OFR2 gives YZn₂Ga₂ (Fmmm) a volume of 17.4 Å³/atom.
When LaGaO3 (R-3c) is measured, the volume is 11.91 Å³/atom (diffraction). r2SCAN+D3(BJ) gives rhombohedral perovskite lanthanum gallate a volume of 11.7 Å³/atom.
r2SCAN+D3(BJ)-ATM gives Nb₂SnS₂Se₄ (P3m1) a volume of 22.6 Å³/atom.
HSE predicts that BaZrAs₂O₈ (C2/m) has a volume of 16.3 Å³/atom.
vdW-DF-C09 gives Na₂CaGeCl₆ (R3) (biaxially strained by -1.5% in the (0001) plane) a volume of 24.7 Å³/atom.
rev-vdW-DF2 gives SnTiGe₂Te₂ (P4mm) (uniaxial strain ε = +2.4% along [001]) a volume of 23.0 Å³/atom.
PET-OMat-S (machine-learned potential) gives Rh₅Au (P4/mmm) a volume of 14.7 Å³/atom.
rev-vdW-DF2 predicts that PtSSe (P3m1) (at 4 GPa) has a volume of 18.4 Å³/atom.
In the lab, CaCN2 (R-3m) shows a volume of 14.54 Å³/atom (diffraction). GGA-PBEsol predicts that CaCN2 (R-3m) has a volume of 14.3 Å³/atom.
HSE gives ScPt₂Zn (I4/mmm) (uniaxial strain ε = -2.25% along [100]) a volume of 15.6 Å³/atom.
r²SCAN gives AgGaSnS4 (I-4) a volume of 24.3 Å³/atom.
PET-OMat-S (machine-learned potential) gives KNa₂As (Fm3̄m) a volume of 25.8 Å³/atom.
r²SCAN gives BaAl2GaSi (I4mm) a volume of 21.9 Å³/atom.
PET-OMat-S (machine-learned potential) gives TiCoNiAl (Pmmm) a volume of 12.6 Å³/atom.
GGA-PBEsol gives Li₂SrSnTe₃Se (Cm) a volume of 29.2 Å³/atom.
LDA predicts that TaAgCu₂ (P4/mmm) has a volume of 13.9 Å³/atom.
GGA-PBEsol predicts that Mg₅SSe₄ (Immm) (uniaxial strain ε = +2.4% along [010]) has a volume of 19.9 Å³/atom.
mBEEF predicts that RbNaLiP (R3m) has a volume of 28.1 Å³/atom.
r²SCAN gives PbSn₂ZnSe₃S (Cm) a volume of 28.1 Å³/atom.
MS-PBEl gives Zr4SiC2P (P-6m2) a volume of 16.0 Å³/atom.
MACE-MPA-0 (machine-learned potential) predicts that Ta₂Nb₂Au (C2/m) has a volume of 18.0 Å³/atom.
PET-MAD-S 1.6 (machine-learned potential) gives IrIn₆ (P4/mmm) (biaxially strained by -3% in the (110) plane) a volume of 23.2 Å³/atom.
r²SCAN predicts that Tl₂LiAgThO₄ (Cm) has a volume of 19.5 Å³/atom.
SevenNet-0 (machine-learned potential) predicts that MoNbW₂C₂ (Pm) has a volume of 13.0 Å³/atom.
r²SCAN gives RbCaAt₃ (P6₃/mmc) a volume of 49.8 Å³/atom.
LAK predicts that Sr₂Ru₄Si₂AsP (Amm2) has a volume of 18.9 Å³/atom.
Measurements on CaCl2 (Pnnm) find a volume of 28.09 Å³/atom (diffraction). PET-MAD-S 1.6 (machine-learned potential) gives calcium chloride (Fm3̄m) a volume of 25.1 Å³/atom.
HSEsol gives Ti₆ZnSn (Pm3̄) a volume of 16.5 Å³/atom.
rVV10 predicts that Y₂ZnFe₃ (R3̄m) has a volume of 16.7 Å³/atom.
r2SCAN+rVV10+SOC gives Li2TlBiBr6 (R-3) a volume of 32.4 Å³/atom.
r²SCAN predicts that Cd₂Pb₃S₂Te₃ (R3m) has a volume of 36.7 Å³/atom.
HSE predicts that MnNiO₂ (Cmmm) (remark: doubtful) has a volume of 10.1 Å³/atom.